DFT results

LuCuS2 (P3m1)
functional: revPBE
calculated band gap: 1.52 eV

body-centered cubic elemental rubidium
functional: r2SCAN
cell volume per atom: 95.0 Å³ per atom
observed: volume = 88.14 Å³/atom (77 K, diffraction)

MgAgAs-type LuPtSb
functional: PBEsol
cell volume per atom: 22.4 Å³ per atom

HfNbC2 (R-3m)
functional: PBE
DOS near EF (about ±0.2 eV): 0.316 states/eV per atom
Fermi-surface average of vF: 6.414 10⁵ m/s

HfSiC2 (R3m), (0001)-plane biaxial strain: +1.2%
functional: r2SCAN
remark: doubtful
CBM effective mass: 0.52 m₀

hexagonal zinc monoselenide
functional: PBE0@PBE
calculated band gap: 3.21 eV
observed: band gap = 2.8 eV (wurtzite)

rock-salt NaBr (Fm-3m), +3% biaxial strain in the (111) plane
functional: HSE06@PBE
calculated direct band gap: 5.045 eV
observed: unstrained NaBr (NaCl structure, Fm-3m): band gap = 7.5 eV (approximate value)

hexagonal trilithium antimonide (P63/mmc)
functional: r2SCAN
reciprocal of the direction-averaged inverse hole effective mass: 0.473 m₀

wurtzite cadmium monosulfide
functional: PBEsol
bulk elastic modulus: 61 GPa
observed: bulk modulus = 59 GPa (hexagonal, polycrystal, 293 K)

hexagonal diamond elemental silicon (P63/mmc), shear strain of +2.25% between the [1-100] and [11-20] directions
functional: modified Tersoff (force field)
remark: without LO-TO splitting
highest phonon wavenumber at q = 0 (without LO–TO splitting): 620 cm⁻¹
observed: unstrained Si (4-layer polytype, P63/mmc): highest zone-centre phonon = 516 cm⁻¹ (powder, Raman at room temperature)

Ir2N (Fm-3m)
functional: PBEsol
heat of formation: 1.43 eV/atom

HfMoN (P3m1)
functional: PBEsol
calculated band gap: 0.00 eV